Calculated properties

Rb4K2Ni2O5 (space group No. 136)
functional: DFT (r2SCAN)
net magnetic moment μ: 0.0 μ_B/atom

2H-CuGaO2 (space group P63/mmc), +3% biaxial strain in the (0001) plane
functional: DFT-PBE
calculated band gap: 0.6 eV
expt.: unstrained CuGaO2 (delafossite): optical gap 3.6 eV (direct absorption edge)

InS (space group No. 58), +2.4% biaxial strain in the (100) plane
functional: DFT-PBE
frequency of the lowest Γ-point optical mode (negative values denote imaginary frequencies): 43.82 cm^-1

TlPbI3 (space group Cmcm), +4.5% shear strain between [001] and [100]
functional: DFT-PBE
hole conductivity effective mass (directional harmonic mean): 0.820 m0
energy relative to the unstrained structure: 1.334 meV atom⁻¹
τ: 0.216 GPa

Co4HfZrSi4 (space group No. 12)
functional: DFT-PBEsol
density of states within about 0.2 eV of the Fermi energy: 0.525 states/eV per atom

Na2CO3 (space group C2/m), -0.75% biaxial strain in the (001) plane
functional: DFT-PBE
energy relative to the unstrained structure: 0.591 meV atom⁻¹
mean in-plane stress (negative in compression): -0.841 GPa

Ti3TaNb4Ru8 (space group No. 99), +0.5% biaxial strain in the (100) plane
functional: DFT-PBE
cell volume per atom: 16 Å³/atom

beta-GaSe
functional: HSE06@PBE
calculated band gap: 1.6 eV
expt.: band gap 2.0 eV

NbNiSi (space group No. 216)
functional: PET-OMat-S (machine-learned potential)
formation energy per atom: -0.4 eV/atom

SnZnSSe (space group No. 26)
functional: rVV10
density of states within about 0.4 eV of the Fermi energy: 0.055 states/eV per atom
highest Gamma-point phonon wavenumber of the calculated cell: 301.3 cm^-1

W2Ta2Ge3Si5 (space group No. 6)
functional: DFT (r2SCAN)
cell volume per atom: 15 Å³/atom

Sc4InN5 (space group C2/m)
functional: optB88-vdW
calculated smallest valence-to-conduction band gap at the same k-point: 1.390 eV

ZrTi7N8 (space group No. 12)
functional: PET-OMat-S (machine-learned potential)
formation energy per atom: -1.8 eV/atom

AgIn (space group C2/m), -3.6% biaxial strain in the (001) plane, other dimensions held
functional: DFT (LDA)
density of states within about 0.2 eV of the Fermi energy: 0.299 states/eV per atom
average Fermi velocity: 12.35 10⁵ m/s

NiCuAl2 (space group P3m1)
functional: EAM (force field)
remark: doubtful: it relaxed to a cell whose proportions differ from the given one's by over 8%
second-order elastic constant C44: 30.49 GPa
ν_VRH: 0.337
isotropic aggregate VP: 4.759 km/s
isotropic aggregate VS: 2.361 km/s
Debye temperature ΘD from the average sound velocity: 326.7 K

ScCu2InO4 (space group No. 12), +2% uniaxial strain along [001]
functional: DFT-PBEsol
remark: doubtful
d_max from Cu to its first coordination shell: 1.823 Å

W3Mo5N8 (space group No. 25), Pmm2 order with 31% unlike pairs
functional: AM05
remark: doubtful: it includes the strain energy of another functional's geometry
relative energy E_rel (reference: Pm ordering): -34.84 meV atom⁻¹

CoNi3B2 (space group No. 42)
functional: DFT-PBE
net magnetic moment μ: 0.2 μ_B/atom

ZnCdO2 (space group No. 123)
functional: DFT-PBEsol
ρ: 7.590 g/cm³
mean nearest-neighbor separation: 2.252 Å
cell parameter a: 3.192 Å
cell length c: 4.504 Å
average distance from the Zn site to its 6 nearest neighbors: 2.256 Å

AgBi2 (space group No. 166)
functional: revPBE
density of states within about 0.2 eV of the Fermi energy: 0.485 states/eV per atom

Nb3Te5Se (space group No. 8)
functional: PET-OMat-S (machine-learned potential)
remark: without LO-TO splitting
highest phonon wavenumber at q = 0 (without LO–TO splitting): 264 cm^-1

BaTiCO (space group No. 156)
functional: SevenNet-0 (machine-learned potential)
remark: doubtful: it relaxed to a cell whose proportions differ from the given one's by over 8%
cell volume per atom: 19 Å³/atom

rhombohedral LaAlO3 (space group No. 167)
functional: DFT-PBEsol
total energy with respect to the Pm-3m structure: -5.40 meV atom⁻¹

Mn6IrNiN2 (space group P4/mmm)
functional: DFT (r2SCAN)
cell volume per atom: 10 Å³/atom